Crystal; Symmetry; System; Functional; Remark; Result; experiment
Nb4AuSiC2; P-6m2; -; HSE06; -; density of states N(E) averaged over approximately E_F ± 0.4 eV 0.368 states/eV per atom; -
GdCrO4 zircon(110) slab; -; 5.1 Å thick film; r²SCAN; -; E_vac − E_CBM 5.03 eV; -
tetragonal Rb2CuAuI6; I4/mmm, #139; -; PET-OMat-S (machine-learned potential); -; ΔE_f -0.79 eV/atom; -
CaRuO3; Cmcm; -; M06-SX; -; theoretical VBM–CBM gap 0.00 eV; CaRuO3 (Pnma): band gap = 0 eV (a metal, no gap)
monoclinic Y5Ga2Ge2; Cm, #8; -; N12; -; density of states N(E) averaged over approximately E_F ± 0.4 eV 0.714 states/eV per atom; -
monoclinic CoTi2S4; C2/m, #12; -; r2SCAN+rVV10; -; ΔE_f -1.39 eV/atom; -
HgZnSe2; I-42d; Ga substituting for Zn, 1 in 8; LDA; doubtful: it includes the strain energy of another functional's geometry; substitution energy E_sub 0.72 eV; -
monoclinic La2WMoC3(010) slab; Cm, #8; 6.8 Å thick film; PBEsol; -; WF 2.94 eV; -
orthorhombic CdMg2HgS3Se; Amm2, #38; -; r²SCAN; -; "density 4.464 g/cc; avg. NN distance r_NN 2.495 Å; lattice parameter a 4.147 Å; b 8.311 Å; c 11.59 Å; average distance from Hg to its 4 nearest neighbors 2.589 Å"; -
hexagonal NbMoRuC(11-20) slab; P-6m2, #187; 7.5 Å thick film; HSE06; -; theoretical VBM–CBM gap 0.00 eV; -
Ca2In3; Fdd2; (100) surface, 5.4 Å film; MS-PBEl; -; density of states N(E) averaged over approximately E_F ± 0.2 eV 0.594 states/eV per atom; -
B20 PdAl; -; iridium-on-aluminum substitution, sublattice concentration 1/16; LDA; doubtful: it includes the strain energy of another functional's geometry; substitution energy E_sub 2.87 eV; -
tetragonal Hf2NbMn3; P4/mmm, #123; -; revTPSS; -; "density of states N(E) averaged over approximately E_F ± 0.4 eV 0.888 states/eV per atom; spin polarization near the Fermi level -35.85 %; largest local magnetic moment (spin contribution) 1.654 Bohr magnetons"; -
TiSi3C4; P3m1; V substituting for Ti (site 1 of 2), 12.5% V; r²SCAN; -; "lattice parameter a 3.123 Å; c 20.73 Å; average nearest-neighbor distance at the 4-coordinate dopant site 1.917 Å; relative change in volume per atom -0.454 %"; -
orthorhombic BiRhO3(001) slab; Pnma, #62; 10.6 Å thick film; mBEEF; doubtful: it includes the strain energy of another functional's geometry; γ_surf 0.90 J m⁻²; -
tetragonal BaAg2Al2(100) slab; I4/mmm, #139; 4.4 Å thick film; MACE-MPA-0 (machine-learned potential); -; γ_surf 0.67 J m⁻²; -
monoclinic HfTiPt2Se8; C2, #5; neutral hafnium on the platinum site (site 2 of 2), 36-atom supercell, referenced to the pure elements; rVV10; doubtful: it relaxed to a cell whose proportions differ from the given one's by over 8%; formation energy -2.81 eV; -
Pb6S5Te; P2/m; (110) surface, 11.0 Å film; LDA; -; E_vac − E_CBM 4.36 eV; -
GaSn2Sb; I-42d; Cd substituting for Ga, 1 in 8; r²SCAN; -; density of states N(E) averaged over approximately E_F ± 0.4 eV 0.141 states/eV per atom; -
monoclinic Cu7Al3(100) slab; C2/m, #12; 6.4 Å thick film; HISS; doubtful; WF 4.46 eV; -
LaLu3O6; Cm; -; HSE06; -; "Hill-averaged shear modulus G_H 54.40 GPa; VRH Young's modulus 144.2 GPa; ΔE_mix vs. P-3m1 Lu2O3 and P-3m1 La2O3 19.11 meV atom⁻¹; VRH Poisson's ratio 0.326; polycrystalline longitudinal elastic wave velocity v_l 4.810 km s⁻¹; speed of sound (shear waves, polycrystal) 2.447 km s⁻¹"; -
triclinic Li2AlGaTeSe3; P1, #1; -; PBEsol; -; electron band mass 0.27 m_e; -
monoclinic Ga2AlNAs2(010) slab; Cm, #8; 3.7 Å thick film; vdW-DF; doubtful: it includes the strain energy of another functional's geometry; γ_surf 0.44 J m⁻²; -
monoclinic SbS2; C2/m, #12; -; r2SCAN+D3(BJ); -; average volume per atom 23.8 Å³/atom; -
tetragonal Al4PAs3; P-4m2, #115; germanium-on-phosphorus substitution, sublattice concentration 1/4; TASK; doubtful; "M_tot per cell 0.333 Bohr magnetons; largest local magnetic moment (spin contribution) 0.050 Bohr magnetons"; -
triclinic In4GaP2Sb3; P1, #1; neutral indium vacancy (site 2 of 4), calculated in a cell of 30 atoms; LDA; -; theoretical energy gap between occupied and unoccupied states 0.000 eV; -
monoclinic Pb3SnS4(010) slab; C2/m, #12; 10.4 Å thick film; PBEsol; -; γ_surf 0.52 J m⁻²; -
trigonal Mg7Pd2Ag(11-20) slab; P3m1, #156; 9.2 Å thick film; optPBE-vdW; -; WF 3.71 eV; -
tetragonal Pd2ZnIn2(100) slab; P4/mbm, #127; 10.3 Å thick film; r²SCAN; -; "avg. NN distance r_NN 2.655 Å; height difference between the highest and lowest nuclei in the film 9.180 Å; shortest interatomic contact 2.567 Å"; -
trigonal Hf2Zr2S7Se; P3m1, #156; -; DD-RSH-CAM; -; "theoretical widest DOS gap near the Fermi level E_F 1.386 eV; theoretical energy gap between occupied and unoccupied states 1.386 eV"; -
monoclinic NiPS(100) slab; P2_1/c, #14; 11.0 Å thick film; r²SCAN; -; WF 5.06 eV; -
monoclinic MgTi5Ni6; C2/m, #12; niobium-on-titanium substitution (site 2 of 3), sublattice concentration 1/10; HSE06; -; substitution energy E_sub 0.70 eV; -